{"compound": "rock-salt CoO", "method": "revPBE", "remark": "not the ground state", "computed band gap E_g [eV]": 0.00}
{"compound": "Co1 Fe4", "space_group": "R-3m, rhombohedral", "system": "-3.6% equibiaxial strain in (0001)", "method": "DFT-PBEsol", "remark": "doubtful", "computed band gap E_g [eV]": 0.00}
{"compound": "LaMn2Li3", "space_group": "P6/mmm", "system": "-1.2% uniaxial strain along [1-100]", "method": "PW91", "computed band gap E_g [eV]": 0.00}
{"compound": "Al2 La1 Lu1 O6", "space_group": "R32, rhombohedral", "method": "HSE06@PBE", "computed band gap E_g [eV]": 7.19}
{"compound": "cubic BaTiO3", "space_group": "Pm-3m", "system": "at 4 GPa", "expt.": "BaTiO3 (Pm-3m) at ambient pressure: band gap = 3.41 eV (thermal gap from high-temperature equilibrium conductivity (above 600 C), conductivity minimum vs PO2)", "method": "GW (G₀W₀@PBE)", "computed band gap E_g [eV]": 3.00}
{"compound": "O6 Pb2 Ru1 Ti1", "space_group": "I4/m, tetragonal", "method": "DFT (r2SCAN)", "computed band gap E_g [eV]": 0.00}
{"compound": "ordered W0.5Mo0.5SeTe", "space_group": "P21/m, monoclinic", "system": "+0.75% [100] uniaxial strain", "method": "DFT (LDA)", "computed band gap E_g [eV]": 0.00}
{"compound": "As3 Bi1 Se2 Te4", "space_group": "Imm2, orthorhombic", "system": "keeping the BiP3Se2Te4 lattice", "method": "PW91", "computed band gap E_g [eV]": 0.00}
{"compound": "ordered Cd0.5Zn0.5Se", "space_group": "Pmn21, orthorhombic", "system": "keeping the CdZnS2 lattice", "expt.": "unstrained Cd0.5Zn0.5Se (alloy, F-43m): band gap = 2.1 eV (experimental value quoted from Adachi's 2009 compilation)", "method": "HSE06@PBE", "computed band gap E_g [eV]": 2.03}
{"compound": "Mg1 O3 Zr1", "space_group": "Cm, monoclinic", "method": "DFT-PBE", "computed band gap E_g [eV]": 3.03}
{"compound": "Hf1 S3 Se1 Sn1", "space_group": "P3m1, trigonal", "method": "rev-vdW-DF2", "computed band gap E_g [eV]": 0.50}
{"compound": "Cr1 Ni1 O4", "space_group": "Cmcm, orthorhombic", "method": "DFT-PBE", "computed band gap E_g [eV]": 0.45}
{"compound": "ScIn2YN4", "space_group": "P3m1", "method": "PBEsol0", "computed band gap E_g [eV]": 2.33}
{"compound": "Cd1 Ge1 I4", "space_group": "Pm, monoclinic", "system": "-0.75% [010] uniaxial strain", "method": "HSE06@PBE", "computed band gap E_g [eV]": 2.45}
{"compound": "Al1 K1 O2", "space_group": "Fd-3m, cubic", "method": "DFT (LDA)", "computed band gap E_g [eV]": 2.86}
{"compound": "Se4 Sn1 Zr1", "space_group": "P2/m, monoclinic", "system": "-3% equibiaxial strain in (100)", "method": "DFT (r2SCAN)", "computed band gap E_g [eV]": 0.00}
{"compound": "InGa4P5", "space_group": "Imm2", "system": "+4.5% uniaxial strain along [100], other dimensions held", "method": "DFT-PBE", "computed band gap E_g [eV]": 0.83}
{"compound": "h-BN", "space_group": "P63/mmc", "system": "at 6 GPa", "expt.": "BN (hexagonal, P63/mmc) at ambient pressure: band gap = 6.4 eV (approximate)", "method": "PBE0", "computed band gap E_g [eV]": 4.91}
{"compound": "NaLuTi2O6", "space_group": "Amm2", "method": "DFT-PBE", "computed band gap E_g [eV]": 2.49}
{"compound": "ordered Sn0.25Ge0.75S0.5Se0.5", "space_group": "Imm2, orthorhombic", "method": "DFT (LDA)", "computed band gap E_g [eV]": 0.31}
{"compound": "Ge1 O6 Si2", "space_group": "C2, monoclinic", "method": "HSE06@PBE", "computed band gap E_g [eV]": 6.49}
{"compound": "Co3 Ir1 Ru2 Ta2", "space_group": "C2/m, monoclinic", "system": "+0.75% equibiaxial strain in (001)", "method": "DFT-PBEsol", "computed band gap E_g [eV]": 0.00}
{"compound": "Ba3HfSn2O9", "space_group": "P4/mmm", "system": "-3% biaxial strain in the (001) plane", "method": "HSE06@PBE", "computed band gap E_g [eV]": 3.52}
{"compound": "Mo1 Si6 W2", "space_group": "C222, orthorhombic", "system": "+2% (001) biaxial strain, out-of-plane dimension fixed", "method": "RPBE", "computed band gap E_g [eV]": 0.00}
{"compound": "tetragonal SiS2", "space_group": "I-42d", "method": "hybrid DFT (HSE06)", "computed band gap E_g [eV]": 3.87}
{"compound": "In6 S1 Se4 Te1", "space_group": "Cm, monoclinic", "system": "-3.6% equibiaxial strain in (001)", "method": "HSE06@PBE", "computed band gap E_g [eV]": 1.63}
{"compound": "Bi1 Ge1 Sb3 Te7", "space_group": "P3m1, trigonal", "system": "-0.8% [1-100] uniaxial strain", "method": "PBE0@PBE", "remark": "doubtful: the step to a band edge, which was taken from another method's bands, may not hold here", "computed band gap E_g [eV]": 0.79}
{"compound": "Bi1 Ca3 O8 P1", "space_group": "R3m, rhombohedral", "method": "LAK", "computed band gap E_g [eV]": 2.06}
{"compound": "Cr1 Ta1 Te4", "space_group": "Cmmm, orthorhombic", "method": "DFT-PBE", "computed band gap E_g [eV]": 0.00}
{"compound": "Hf1 O6 Si1 Zr1", "space_group": "P3m1, trigonal", "method": "DFT-PBE", "computed band gap E_g [eV]": 2.46}
{"compound": "ordered GeS0.25Se0.5Te0.25", "space_group": "Pm, monoclinic", "system": "+4.5% [010] uniaxial strain, lateral dimensions fixed", "method": "GLLB-SC", "computed band gap E_g [eV]": 1.23}
{"compound": "Eu2OSe", "space_group": "R-3m", "method": "DFT-PBE", "computed band gap E_g [eV]": 0.00}